Calculated properties

trigonal Ac1 O6 S1 Sc1 (P312) by optB88-vdW => volume 13.1 Å³ per atom
monoclinic I6 Pb2 Zn1 (C2/m) by rVV10 => volume 40.0 Å³ per atom
In2Al3N3P2 (R3m) by LDA => volume 15.5 Å³ per atom
tetragonal Pd1 Rh1 Ti4 (P4/mmm) by HSE06 => volume 15.5 Å³ per atom
trigonal Cs1 F6 Ga1 Zn1 (P312) by r2SCAN+SOC => volume 17.5 Å³ per atom
Mg2SiGeSb4 (I-4) by B1WC => volume 30.1 Å³ per atom
monoclinic Cs2 Ir3 Rb1 S6 (Cm) by TM => volume 21.8 Å³ per atom
tetragonal Fe2 Lu1 Si2 (I4/mmm) by HSE06 => volume 14.2 Å³ per atom
tetragonal Ag2 Cu1 S4 Sb1 (I4̄) by PBEsol => volume 21.7 Å³ per atom
tetragonal Fe2 Ge1 Si1 (P4/mmm) by HSE06 => volume 10.7 Å³ per atom
trigonal S4 Te2 Zr3 (P3m1), biaxial ε_∥ = -1%, (0001) plane by rVV10 => volume 25.4 Å³ per atom
triclinic F6 O2 Rh1 (P1̄), external pressure of 2 GPa by HSE06+D3(BJ) (remark: doubtful: the cell isn't fully relaxed) => volume 12.4 Å³ per atom [expt.: F6 O2 Rh1 (P-1) at ambient pressure: volume 12.90 Å³/atom (diffraction)]